* alpha-Al2O3(0001) slab in #167, 4.4 Å thick: PW91 IP 5.6 eV
* ZnCdTe2 in I-42d, (110) surface, 6.7 Å film: GGA-PBEsol CBM depth below vacuum 3.7 eV
* InBPAs(11-20) slab in #156, 7.4 Å thick: PBEsol+D3(BJ) IP 4.9 eV
* LiCl, (10-10) film, ca. 14 Å thick, outermost chlorine exchanged for iodine: GGA-PBE average nearest-neighbor distance 2.410 angstrom, z_max − z_min of the atomic positions 12.67 angstrom, substituent–host nearest-neighbor distance in the film 2.671 angstrom
* TiSn2S4Se2 in C2/m: PBE+D3(BJ) lattice constant a 19.07 angstrom, lattice constant b 3.624 angstrom, lattice parameter c 5.761 angstrom, calculated density 4.768 g cm⁻³, average nearest-neighbor distance 2.536 angstrom, β (conventional cell) 91.15 °
* MoO3-II: r2SCAN+rVV10 theoretical direct band gap 3.198 eV; vs measured: MoO3 (orthorhombic alpha-MoO3, Pnma): smallest direct gap 3.2 eV (nanostructure, diffuse reflectance spectroscopy)
* Nb, neutral V_Nb defect, 32-site supercell, all Δμ = 0 relative to the elemental phases: ADP (force field) energy of formation 2.6 eV; vs measured: Nb (Im-3m): vacancy formation energy 2.65 eV (by positron annihilation)
* rock salt AlAs(110) slab, 13.0 Å thick: rSCAN electron work function 4.8 eV
* tetragonal WSi2, neutral V_W defect, supercell of 27 atoms, under silicon-rich conditions: PET-MAD-S 1.6 (machine-learned potential) energy of formation 2.7 eV
* TiNiSi2(100) slab in #31, 7.6 Å thick: r²SCAN electron work function 4.3 eV
* Fe2Co2PdPtMn2 in R3m: MACE-MPA-0 (machine-learned potential) modulus of rigidity (Hill average) 57.52 GPa, VRH Young's modulus 151.4 GPa, elastic tensor component C11 227.8 GPa, elastic tensor component C12 82.78 GPa, elastic tensor component C13 84.79 GPa, elastic tensor component C33 277.5 GPa
* In3GaSe2S2 in #156, neutral V_In defect (next to 1 In and 3 Se), 32-site supercell, all Δμ = 0 relative to the elemental phases: SevenNet-0+D3(BJ) (machine-learned potential) energy of formation 2.0 eV